Mg4P2Te in R3m by HSE06 hybrid DFT => calculated band gap 1.6 eV
LiOsSi in P4/nmm by r2SCAN meta-GGA => calculated band gap 0.0 eV
Cl4CrMn in Fdd2, orthorhombic by r²SCAN+U+rVV10 (remark: the magnetic order is undecided) => net moment 0.2 μB/atom
BMnO4Ra in P-6, hexagonal by r²SCAN+U+rVV10 => energy of formation -2.6 eV/atom
Cu2MoSe4 in P-42c, tetragonal by r²SCAN+rVV10 => net moment 0.0 μB/atom
K2NaAlF6 in Fm-3m by the RPA on the volume (on PBEsol's orbitals) => volume by the RPA 13.34 Å³ per atom; vs observed: volume 13.36 Å³/atom (diffraction)
Cs3F6Y in I4/mmm, tetragonal by HSE06 hybrid DFT => calculated least direct gap 7.32 eV, density 3.77 g/cm³, energy above competing phases 68 meV/atom
Hg3O6Re in P-1, triclinic by r²SCAN+rVV10 => volume 17 Å³/atom